First-principles data

Task: estimate the GGA-PBEsol result for Zn2Cd3Se4Te [Cm, monoclinic] (2 GPa).
Answer: lowest zone-center optical phonon frequency (negative if imaginary) 33.24 cm⁻¹

Task: estimate the r²SCAN result for Be6CdS7 [R3m, rhombohedral].
Answer: lowest zone-center optical phonon frequency (negative if imaginary) 44.42 cm⁻¹, one-third of the trace of the high-frequency dielectric tensor 5.104, n_∞ (orientational average) 2.259 and birefringence (n_e − n_o) 0.055

Q: What does HSE give for SrGeAs2O8 [C2/m, monoclinic] (lattice fixed to that of SrGeP2O8)?
A: The calculated E_g (direct) is 5.388 eV.

Task: estimate the r²SCAN result for LaAg2GeSi [I4mm] (-1.2% biaxial strain in the (001) plane).
Answer: DOS near E_F (about ±0.2 eV) 0.230 states/eV per atom, energy relative to the unstrained structure 2.817 meV atom⁻¹ and avg. in-plane stress (+ = tension) -1.992 GPa

Task: estimate the HSE result for AlGa5P4Sb2 [Pmm2, orthorhombic].
Answer: cell length a 4.018 angstrom, b 12.07 angstrom, lattice parameter c 5.689 angstrom, density 4.471 g cm⁻³, nearest-neighbor distance averaged over all atoms 2.423 angstrom and minimum first-shell distance around Ga 2.366 angstrom

Task: estimate the HISS result for Fe3Ge [Fm-3m, cubic] ((110) in-plane biaxial strain of +3%) (remark: doubtful: the cells may be in different spin or electronic states, so their differences needn't come from the stated change; without LO-TO splitting).
Answer: highest phonon wavenumber at q = 0 (without LO–TO splitting) 301 cm⁻¹

Task: estimate the AM05 result for InI [Cmcm].
Answer: volume per atom 36.1 Å³ per atom
In experiments on it, the volume is 37.35 Å³/atom (diffraction).

Q: What does HISS give for stannite Cu2HgSnSe4 [I-42m] (+0.5% uniaxial strain along [110])?
A: The volume per atom is 24.6 Å³ per atom.
Experiment gives unstrained Cu2HgSnSe4 (I-42m) a volume of 24.25 Å³/atom (diffraction).